| formula | space group | system | experiment | theory | volume [Å³/atom] |
|---|---|---|---|---|---|
| Nb$_4$Co$_3$Ir | I4/mmm | uniaxially strained by -3% along [110] | - | DFT-PBEsol | 14.1 |
| rutile SnO2 | P42/mnm | -3% biaxial strain in the (110) plane | unstrained SnO2 (P42/mnm): volume 11.97 Å³/atom (diffraction) | mBEEF | 11.6 |